Formula	Symmetry	Method	Remark	Result	measured
rhombohedral CoAgCu2	R3m	PET-OMat-S (machine-learned potential)	-	shear modulus (Hill average) 44.72 GPa; Young's modulus (Hill average) 120.5 GPa; elastic constant C11 216.2 GPa; elastic constant C12 109.0 GPa; elastic constant C13 81.34 GPa; elastic constant C33 213.2 GPa	-
orthorhombic ordered Ba0.25Sr0.75O2	Fmmm	SevenNet-l3i5 (machine-learned potential)	-	shear modulus (Hill average) 25.63 GPa; Young's modulus (Hill average) 67.58 GPa; highest zone-centre vibration of the computed cell 901.7 cm⁻¹; energy of mixing from SrO2 and BaO2 in the Immm structure 12.21 meV/atom; Poisson's ratio (Hill average) 0.318; longitudinal speed of sound in a polycrystal 4.623 km/s	-
Ti5Co6Ni	Immm	EAM (force field)	doubtful: it relaxed to a cell whose proportions differ from the given one's by over 8%	shear modulus (Hill average) 41.12 GPa; Young's modulus (Hill average) 112.5 GPa; Poisson's ratio (Hill average) 0.368; longitudinal speed of sound in a polycrystal 5.468 km/s; transverse speed of sound in a polycrystal 2.496 km/s; elastic Debye temperature 350.4 K	-
ZrV6MnFe	Cm	SevenNet-l3i5 (machine-learned potential)	-	shear modulus (Hill average) 27.28 GPa; Young's modulus (Hill average) 77.40 GPa; highest zone-centre vibration of the computed cell 290.4 cm⁻¹; energy of mixing from ZrV6Mn2 and ZrV6Fe2 in the C2/m structure -18.54 meV/atom; Poisson's ratio (Hill average) 0.419; longitudinal speed of sound in a polycrystal 5.363 km/s	-
W3Cr	Fm-3m	SevenNet-l3i5 (machine-learned potential)	-	shear modulus (Hill average) 62.74 GPa; Young's modulus (Hill average) 176.4 GPa; elastic constant C11 362.9 GPa; elastic constant C12 288.8 GPa; elastic constant C44 89.33 GPa; Poisson's ratio (Hill average) 0.406	-
trigonal PtNi2Cu3	P3m1	r2SCAN	doubtful	shear modulus (Hill average) 80.03 GPa; Young's modulus (Hill average) 210.2 GPa; elastic constant C11 331.4 GPa; elastic constant C12 127.0 GPa; elastic constant C13 115.5 GPa; elastic constant C33 310.4 GPa	-
monoclinic RbTlIn2I3Cl	Pm	HSE06	-	shear modulus (Hill average) 4.41 GPa; Young's modulus (Hill average) 11.38 GPa; highest zone-centre vibration of the computed cell 112.4 cm⁻¹; Poisson's ratio (Hill average) 0.292; longitudinal speed of sound in a polycrystal 1.847 km/s; transverse speed of sound in a polycrystal 1.002 km/s	-
tetragonal MgSc2Se4	P-42m	HSE06	-	shear modulus (Hill average) 10.65 GPa; Young's modulus (Hill average) 28.33 GPa; elastic constant C11 36.59 GPa; elastic constant C12 25.48 GPa; elastic constant C13 23.17 GPa; elastic constant C33 34.40 GPa	-
rhombohedral K3Au3As2	R-3m	HSE06	-	shear modulus (Hill average) 8.82 GPa; Young's modulus (Hill average) 23.51 GPa; elastic constant C11 35.39 GPa; elastic constant C12 11.12 GPa; elastic constant C13 18.27 GPa; elastic constant C33 51.14 GPa	-
orthorhombic SrGa2Te4	Cccm	r2SCAN	-	shear modulus (Hill average) 16.33 GPa; Young's modulus (Hill average) 40.52 GPa; Poisson's ratio (Hill average) 0.240; longitudinal speed of sound in a polycrystal 3.040 km/s; transverse speed of sound in a polycrystal 1.777 km/s; elastic Debye temperature 181.4 K	-
trigonal ordered ZnGeTe0.25Se0.75	P3m1	HSE06	doubtful: this method may have relaxed the cell to another structure than the given one	shear modulus (Hill average) 9.26 GPa; Young's modulus (Hill average) 23.34 GPa; elastic constant C11 24.67 GPa; elastic constant C12 10.10 GPa; elastic constant C13 11.33 GPa; elastic constant C33 33.19 GPa	-
RbKCdSn	Amm2	r2SCAN	-	shear modulus (Hill average) 7.69 GPa; Young's modulus (Hill average) 19.62 GPa; Poisson's ratio (Hill average) 0.276; longitudinal speed of sound in a polycrystal 2.592 km/s; transverse speed of sound in a polycrystal 1.442 km/s; elastic Debye temperature 139.9 K	-
tetragonal BaSr2CaSb2O	I4mm	MACE-MPA-0 (machine-learned potential)	-	shear modulus (Hill average) 21.92 GPa; Young's modulus (Hill average) 54.38 GPa; elastic constant C11 72.29 GPa; elastic constant C12 21.83 GPa; elastic constant C13 20.20 GPa; elastic constant C33 50.25 GPa	-
monoclinic ordered Zn0.2Cd0.4Hg0.4Se0.4Te0.6	Cm	Stillinger-Weber (force field)	-	shear modulus (Hill average) 20.29 GPa; Young's modulus (Hill average) 53.50 GPa; highest zone-centre vibration of the computed cell 287.5 cm⁻¹; energy of mixing from Cd3Hg2Se2Te3 and Zn3Hg2Se2Te3 in the Cm structure 9.112 meV/atom; Poisson's ratio (Hill average) 0.318; longitudinal speed of sound in a polycrystal 3.358 km/s	-
tetragonal ZrNiSi	I4/mmm	PET-OMat-S (machine-learned potential)	-	shear modulus (Hill average) 93.53 GPa; Young's modulus (Hill average) 234.2 GPa; elastic constant C11 240.2 GPa; elastic constant C12 112.0 GPa; elastic constant C13 104.9 GPa; elastic constant C33 295.4 GPa	-
Cu4CrFeSi2Se8	Amm2	MACE-MPA-0 (machine-learned potential)	-	shear modulus (Hill average) 19.14 GPa; Young's modulus (Hill average) 52.12 GPa; highest zone-centre vibration of the computed cell 357.1 cm⁻¹; energy of mixing from Cu2FeSiSe4 and Cu2CrSiSe4 in the I-42m structure 0.779 meV/atom; Poisson's ratio (Hill average) 0.361; longitudinal speed of sound in a polycrystal 4.202 km/s	-
tetragonal IrNi4	I4/m	PET-OMat-S (machine-learned potential)	-	shear modulus (Hill average) 98.21 GPa; Young's modulus (Hill average) 256.6 GPa; elastic constant C11 323.4 GPa; elastic constant C12 158.0 GPa; elastic constant C13 180.5 GPa; elastic constant C33 304.4 GPa	-
hexagonal Ca3Ag3As2P	P-62m	LDA	-	shear modulus (Hill average) 47.47 GPa; Young's modulus (Hill average) 118.9 GPa; elastic constant C11 141.9 GPa; elastic constant C12 49.63 GPa; elastic constant C13 49.50 GPa; elastic constant C33 139.4 GPa	-
TiAg5	P4/mmm	SevenNet-0 (machine-learned potential)	-	shear modulus (Hill average) 16.79 GPa; Young's modulus (Hill average) 47.60 GPa; elastic constant C11 111.5 GPa; elastic constant C12 81.63 GPa; elastic constant C13 89.71 GPa; elastic constant C33 121.0 GPa	-
LiAlSnSe4	Imma	SevenNet-0 (machine-learned potential)	-	shear modulus (Hill average) 15.80 GPa; Young's modulus (Hill average) 42.48 GPa; highest zone-centre vibration of the computed cell 361.7 cm⁻¹; Poisson's ratio (Hill average) 0.344; longitudinal speed of sound in a polycrystal 3.769 km/s; transverse speed of sound in a polycrystal 1.836 km/s	-
PdAu4Ag4	I4/mmm	EAM (force field)	-	shear modulus (Hill average) 34.94 GPa; Young's modulus (Hill average) 96.73 GPa; elastic constant C11 198.5 GPa; elastic constant C12 92.74 GPa; elastic constant C13 126.6 GPa; elastic constant C33 164.5 GPa	-
α-Mg2C3	-	HSE06	-	shear modulus (Hill average) 49.74 GPa; Young's modulus (Hill average) 127.2 GPa; Poisson's ratio (Hill average) 0.279; longitudinal speed of sound in a polycrystal 8.499 km/s; transverse speed of sound in a polycrystal 4.709 km/s; elastic Debye temperature 672.4 K	-
tetragonal Ba2SrFeO6	I4/m	r2SCAN	doubtful: the cell is unstable against strain in DFT	shear modulus (Hill average) 43.75 GPa; Young's modulus (Hill average) 116.2 GPa; elastic constant C11 167.4 GPa; elastic constant C12 110.5 GPa; elastic constant C13 58.52 GPa; elastic constant C33 219.7 GPa	-
rhombohedral ordered Hf0.25Ti0.75S2	R-3m	PBEsol	-	shear modulus (Hill average) 32.07 GPa; Young's modulus (Hill average) 79.63 GPa; highest zone-centre vibration of the computed cell 371.8 cm⁻¹; Poisson's ratio (Hill average) 0.241; longitudinal speed of sound in a polycrystal 4.783 km/s; transverse speed of sound in a polycrystal 2.792 km/s	-
tetragonal TaMo2C2	P4/mbm	PET-MAD-S 1.6 (machine-learned potential)	-	shear modulus (Hill average) 91.64 GPa; Young's modulus (Hill average) 248.1 GPa; elastic constant C11 406.0 GPa; elastic constant C12 327.4 GPa; elastic constant C13 155.8 GPa; elastic constant C33 467.2 GPa	-
InTe	Pnnm	PBEsol	-	shear modulus (Hill average) 23.36 GPa; Young's modulus (Hill average) 60.48 GPa; Poisson's ratio (Hill average) 0.295; longitudinal speed of sound in a polycrystal 3.402 km/s; transverse speed of sound in a polycrystal 1.836 km/s; elastic Debye temperature 198.5 K	InTe (I4/mcm): Debye temperature 169 K (single crystal, calorimetric, T^3 term of the specific heat)
MgCdS2	Cm	r2SCAN	-	shear modulus (Hill average) 19.07 GPa; Young's modulus (Hill average) 51.81 GPa; Poisson's ratio (Hill average) 0.358; longitudinal speed of sound in a polycrystal 4.979 km/s; transverse speed of sound in a polycrystal 2.341 km/s; elastic Debye temperature 272.1 K	-
monoclinic ordered Ag3Si0.5Ge0.5Te4	Pm	PET-OMAD-S (machine-learned potential)	-	shear modulus (Hill average) 9.64 GPa; Young's modulus (Hill average) 27.05 GPa; highest zone-centre vibration of the computed cell 325.7 cm⁻¹; energy of mixing from Ag3SiTe4 and Ag3GeTe4 in the Pmn21 structure 0.143 meV/atom; Poisson's ratio (Hill average) 0.402; longitudinal speed of sound in a polycrystal 3.096 km/s	-
rhombohedral BaCa2Mg2In2	R-3m	MACE-MPA-0 (machine-learned potential)	-	shear modulus (Hill average) 17.41 GPa; Young's modulus (Hill average) 42.44 GPa; elastic constant C11 53.89 GPa; elastic constant C12 13.34 GPa; elastic constant C13 15.33 GPa; elastic constant C33 34.76 GPa	-
monoclinic In6Ga3BP4As6	C2	MACE-MPA-0 (machine-learned potential)	-	shear modulus (Hill average) 26.59 GPa; Young's modulus (Hill average) 69.78 GPa; highest zone-centre vibration of the computed cell 410.6 cm⁻¹; energy of mixing from In3Ga2P2As3 and In3B2P2As3 in the Imm2 structure 7.405 meV/atom; Poisson's ratio (Hill average) 0.312; Vickers hardness (empirical estimate) 4.015 GPa	-
Mg2NiSi	P63/mmc	PET-OMat-S (machine-learned potential)	-	shear modulus (Hill average) 66.94 GPa; Young's modulus (Hill average) 156.7 GPa; elastic constant C11 212.4 GPa; elastic constant C12 60.17 GPa; elastic constant C13 31.99 GPa; elastic constant C33 99.19 GPa	-
CdZn3O4	R-3m	PBEsol	-	shear modulus (Hill average) 59.95 GPa; Young's modulus (Hill average) 161.4 GPa; elastic constant C11 254.8 GPa; elastic constant C12 138.4 GPa	-